With DFT-HSE06, we obtain for rhombohedral LiCa₃OsO₆ (space group R-3c) a computed direct band gap of 2.73 eV. When Ni2MnIn (Fm-3m) is measured, the saturation moment per atom is 1.11 μB (L2_1). Calculations on Ni2MnIn (space group Fm-3m) with vdW-DF-cx yield a total magnetic moment per atom of 1.05 Bohr magnetons per atom. Calculations on orthorhombic La₃Ni (space group Pnma) with DFT-PBEsol yield an a-axis lattice constant of 7.005 Å, a b-axis lattice constant of 9.992 Å and a lattice constant c of 6.450 Å. In experiments on ThSi (Pnma), a = 7.88, b = 4.15, c = 5.89 Å (diffraction, on the paper's own axes). Calculations on orthorhombic ThSi (space group Pnma) with rVV10 yield an a-axis lattice constant of 8.008 Å, a b-axis lattice constant of 4.173 Å and a lattice constant c of 5.952 Å.